Simulation summary

With HSE06, on the structure from r2SCAN+rVV10, of the electrons alone, at long wavelengths, we obtain for sulvanite-type Cu₃TaSe₄ (P4̄3m) a refractive index n (HSE06) of 2.479 and a birefringence Δn calculated with HSE06 of 0.000.

With phonons alone in r2SCAN, at 300 K, we obtain for Y₁₁Ni₄Al₉ (Cmmm) an electron λ_mfp (300 K, r2SCAN) of 5.2 nm.

Calculations on CaNb₂O₆ (Pbcn) with r2SCAN's bands fitted to HSE06's (with spin-orbit coupling) yield a HSE06+SOC band gap of the bands used of 5.33 eV.

With isotropic Eliashberg theory in r2SCAN, we obtain for MgPd2 (Pnma) a r2SCAN-based critical temperature within the isotropic Migdal–Eliashberg formalism of 0.0 K.

With r2SCANh, we obtain for α-NbO2 (I41/a) a volume of 11.7 Å^3/atom. Experiment gives it a volume of 11.71 Å³/atom (diffraction).

Calculations on pyrochlore Y₂Hf₂O₇ with HSE06 yield a calculated Eg^dir of 4.80 eV.

With r²SCAN, we obtain for Tm₃AsS₂ (Immm) a modulus of elasticity in shear of 61 GPa and a Young's modulus E of 152 GPa.

With Meep, on r2SCAN with the gap of G₀W₀@r2SCAN, we obtain for cubic BaSnO₃ (gap: G0W0, wavelength: 248, period: 100, width: 30, height: 150) an extinction ratio of the wire grid at 248 nm of 3.3 dB and a wire-grid transmittance T at λ = 248 nm of 86 %.